First-principles data

DFT (PBEsol) run on In2PN (P3m1) finished: lowest Γ-point phonon frequency excluding acoustic modes (imaginary reported as negative) = 32.85 cm⁻¹
DFT (PBEsol) run on YTaO4 (Cmc2_1) finished: heat of formation = -3.26 eV atom⁻¹; vs expt.: YTaO4 (M' monoclinic, P2/c): formation enthalpy = -2067 kJ/mol (powder, 298 K, oxide melt solution calorimetry with literature oxide enthalpies)
r2SCAN meta-GGA run on MoPt2 (Immm), uniaxially strained by -1.5% along [100], zero transverse strain finished: average nearest-neighbor distance = 2.715 Å, smallest first-neighbour distance of molybdenum = 2.718 Å, largest Mo–ligand distance in the first coordination shell = 2.796 Å
r²SCAN+SOC run on TiTa3V2N6 (R32), keeping the TiTa3Nb2N6 lattice finished: average DOS within approximately ±0.4 eV of the Fermi level = 0.365 states/eV per atom
HSE06 hybrid DFT run on Ga4Al2SbAs5 (C2) (remark: doubtful: the cell and its end members may not have kept one structure) finished: ΔE_mix vs. F222 Ga2AlSb3 and F222 Ga2AlAs3 = 12.51 meV/atom
HSE06 hybrid DFT run on Mg4SSe2Te (C2/m) finished: theoretical minimum direct energy gap = 1.824 eV, harmonic average of the effective mass of holes over crystal directions = 0.480 m_0
r²SCAN+D3(BJ) run on KNa2VO4 (I-42m), at 2.5 GPa finished: volume = 13.9 Å³ per atom
DFT-LDA run on ZrNbFe2 (P4/mmm) finished: average DOS within approximately ±0.2 eV of the Fermi level = 0.845 states/eV per atom, mean Fermi velocity ⟨vF⟩ = 2.912 10⁵ m/s, near-EF spin polarization = 57.75 %, largest local magnetic moment (spin contribution) = 0.714 μ_B